Calculated properties

compound & symmetry & case & theory & remark & result & expt. \\
\hline
D019 yttrium trialuminide & P6$_3$/mmc & - & GGA-PBEsol & - & electronic DOS in a window of about ±0.4 eV centered on the Fermi energy 0.342 states/eV per atom & - \\
TiGeO$_4$ & C2/c & vanadium dopant on a Ti site, 1 out of 4 & GGA-PBEsol & doubtful: it relaxed to a cell whose proportions differ from the given one's by over 8% & total spin moment per cell 1 μ_B; largest single-site spin moment (m$_{max}$) 0.960 μ_B & - \\
1T-titanium diselenide & P$\bar{3}$m1 & atomically thin sheet, 3-layer & GGA-PBEsol & - & WF 5.41 eV & - \\
α-silicon nitride & P31c & neutral vacant N site ($\mathrm{Va_{N}}$) (site 2 of 4), 28 atoms per supercell & GGA-PBE & - & total spin moment per cell 1 μ_B; largest single-site spin moment (m$_{max}$) 0.104 μ_B & - \\
Pb$_2$SnSe$_2$Te & I4/mmm & - & MACE-MPA-0 (machine-learned potential) & - & volume per atom 31.0 A^3/atom & - \\
ordered SnSSe$_{0.5}$Te$_{0.5}$ & P1 & P dopant on a S site ($\mathrm{P_{S}}$) (site 4 of 4), 1 out of 8 & r2SCAN+D3(BJ) & - & energy of substitution 1.92 eV & - \\
K$_2$S$_3$ (potassium trisulfide) & Cmc2$_1$ & (1 0 0) face, 3.6 Å thick layer & PBE0@PBE & - & theoretical band gap 3.60 eV & - \\
ordered Ge$_{0.5}$Si$_{0.5}$C & R3m & (11$\bar{2}$0) face, H-capped slab of thickness 6.3 Å & HSE06@PBE & - & conduction band minimum below the vacuum level 1.97 eV & - \\
SrGaAl$_2$As & P3m1 & (11$\bar{2}$0) face, 6.4 Å thick layer & r²SCAN & - & average nearest-neighbor distance 2.657 Å; z$_{max}$ − z$_{min}$ of the slab's atomic positions 4.871 Å; shortest interatomic distance d$_{min}$ 2.487 Å & - \\
CdZn3S2Se2 & P3m1 & - & r²SCAN & - & theoretical band gap 1.22 eV & - \\
PdNi$_3$ & - & film, in (110) orientation,, approx. thickness: 8 Å, orientation: {111} (parent cubic basis), substitution: In for outermost Pd & GGA-PBEsol & - & electronic DOS in a window of about ±0.2 eV centered on the Fermi energy 1.501 states/eV per atom; spin polarization P close to the Fermi level -65.53 %; largest single-site spin moment (m$_{max}$) 0.624 μ_B & - \\
Ti$_3$MoAl$_8$ & Imm2 & - & r²SCAN & - & electronic DOS in a window of about ±0.4 eV centered on the Fermi energy 0.515 states/eV per atom & - \\
ScHf3 & P63/mmc & (0001) surface, 5.0 Å film & GGA-PBE & - & electronic DOS in a window of about ±0.2 eV centered on the Fermi energy 1.770 states/eV per atom & - \\
CaBe$_2$Ge$_2$ & P4/nmm & (1 0 0) face, 8.1 Å thick layer & PBEsol+D3 & - & electronic DOS in a window of about ±0.2 eV centered on the Fermi energy 0.258 states/eV per atom & - \\
CsTlCl3 & Fm-3m & - & r²SCAN & - & unit-cell parameter a 11.16 Å; crystallographic density D$_x$ 4.239 g/cc; average nearest-neighbor distance 2.912 Å; average distance between Cs and its 12 nearest neighbours 3.950 Å & - \\
Ni$_2$AuSn & Fm$\bar{3}$m & neutral vacant Au site ($\mathrm{Va_{Au}}$), 32-atom simulation cell, with respect to the elemental phases & PW91 & - & formation energy E$_f$ 0.91 eV & - \\
Zn$_3$SeTe$_2$ & P3m1 & - & r²SCAN & - & theoretical largest spacing between adjacent energy levels near the Fermi level 1.091 eV; theoretical HOMO-LUMO energy gap ΔE$_{HL}$ 1.091 eV & - \\
CsRb$_3$Na$_2$O$_6$ & Pmm2 & - & GGA-PBEsol & - & formation energy -1.03 eV per atom & - \\
GaP (gallium phosphide) & R$\bar{3}$m & neutral interstitial P ($\mathrm{P_{i}}$), Ga-rich case, periodic cell with 28 atoms & r²SCAN & - & formation energy E$_f$ 3.97 eV & - \\
NbP (niobium phosphide) & I4$_1$md & (1 1 0) face, 14.2 Å thick layer & PET-OMAD-S (machine-learned potential) & - & γ$_{surf}$ 2.37 J/m^2 & - \\
K$_2$TeO$_3$ (potassium tellurite) & P$\bar{3}$ & - & GGA-PBEsol & - & volume per atom 19.8 A^3/atom & volume 20.11 Å³/atom (diffraction) \\
ZnSiN$_2$ (zinc silicon nitride) & R3m & Al dopant on a Si site ($\mathrm{Al_{Si}}$), -1.6% biaxial strain in the (0001) plane (indexed on the ordered cell), 1 in 7 & PET-MAD-S 1.6 (machine-learned potential) & - & energy of substitution -0.57 eV & - \\
wolframite-type scandium tantalate & P2/c & - & GGA-PBE & - & theoretical band gap 4.18 eV & - \\
MoPt$_2$Si$_3$ & Pmc2$_1$ & Al dopant on a Si site ($\mathrm{Al_{Si}}$) (next to 2 Mo, 4 Pt and 2 Si), 1 out of 12 & GGA-PBE & - & electronic DOS in a window of about ±0.4 eV centered on the Fermi energy 0.202 states/eV per atom & - \\
ScTiN$_2$ & Pmmn & (0 1 0) face, 4.4 Å thick layer & GGA-PBE & - & average nearest-neighbor distance 2.089 Å; z$_{max}$ − z$_{min}$ of the slab's atomic positions 2.194 Å; shortest interatomic distance d$_{min}$ 2.018 Å & - \\
4H-germanium & - & neutral lattice vacancy ($\mathrm{Va_{Ge}}$) (site 2 of 2), 32-atom simulation cell, with respect to the elemental phases & GFN1-xTB (tight binding) & - & formation energy E$_f$ 0.78 eV & - \\
ordered Ga$_{0.4}$Al$_{0.6}$Sb & Imm2 & - & r²SCAN & - & volume per atom 29.3 A^3/atom & - \\
Ni$_3$IrSi$_4$ & Pm & As dopant on a Si site ($\mathrm{As_{Si}}$) (site 4 of 4), 1 out of 16 & RPBE & - & electronic DOS in a window of about ±0.4 eV centered on the Fermi energy 0.304 states/eV per atom & - \\
CsCl-type ruthenium aluminide & - & Si dopant on an Al site ($\mathrm{Si_{Al}}$), 1 out of 16 & r²SCAN & - & unit-cell parameter a 2.977 Å; average nearest-neighbor distance at the 8-coordinate dopant site 2.527 Å; ΔV$_{atom}$/V$_{atom}$ -0.550 % & - \\
rock-salt cesium iodide & - & (0 0 1) face, 15.3 Å thick layer & GGA-PBEsol & - & average nearest-neighbor distance 3.791 Å; z$_{max}$ − z$_{min}$ of the slab's atomic positions 11.45 Å; shortest interatomic distance d$_{min}$ 3.776 Å & - \\
HfZrS6 & - & sheet & GGA-PBEsol & - & conduction band minimum below the vacuum level 4.94 eV & - \\
Sb$_2$STe$_2$ & R3m & - & MACE-MPA-0+D3(BJ) (machine-learned potential) & - & Voigt–Reuss–Hill shear modulus 19.16 GPa; Young's modulus (Voigt–Reuss–Hill average) 50.62 GPa; C$_{11}$ 75.56 GPa; C$_{12}$ 32.16 GPa; C$_{13}$ 37.18 GPa; C$_{33}$ 61.30 GPa & - \\